First-principles data

PBEsol+D3(BJ) run on fluorite-type silicon(IV) oxide finished: theoretical direct band gap = 1.914 eV [observed: SiO2 (P42/mnm): optical gap 8.75 eV (single crystal, 290 K, optical absorption threshold)]
DFT-PBEsol run on KAlSiO₄ (I4̄), under biaxial strain of -0.5% in the (001) plane finished: theoretical direct band gap = 4.733 eV
DFT-HSE06 run on SrLiAs (P6₃/mmc) finished: theoretical direct band gap = 1.935 eV
r²SCAN0 run on CuCNS (P63mc), -2.4% uniaxial strain along [1-100] finished: theoretical direct band gap = 4.548 eV [observed: CuCNS (rhombohedral beta-CuCNS, R3m): smallest direct gap 3.84 eV (film, UV-vis absorption)]
vdW-DF-cx run on silver antimony disulfide (Pnma), 3 GPa finished: theoretical direct band gap = 1.378 eV [observed: AgSbS2 (miargyrite, monoclinic, Cc) at ambient pressure: band gap 1.72 eV (powder, diffuse reflectance spectroscopy)]
DFT-HSE06 run on chalcopyrite cadmium germanium diphosphide (I4̄2d), under biaxial strain of +0.8% in the (110) plane finished: theoretical direct band gap = 1.653 eV, median of the optical transition energies = 4.800 eV, strain energy = 1.220 meV/atom, avg. in-plane stress (+ = tension) = 1.156 GPa [observed: unstrained CdGeP2 (chalcopyrite, I-42d): band gap 1.72 eV (298 K, direct)]
HSE06+D3(BJ) run on C₁₈H₁₀F₃NO₆S₄ (P1̄), 2 GPa (remark: doubtful: the cell isn't fully relaxed) finished: theoretical direct band gap = 1.764 eV
DFT-HSE06 run on CaBiSe₂Br (C2/m), under biaxial strain of +0.75% in the (001) plane finished: theoretical direct band gap = 2.503 eV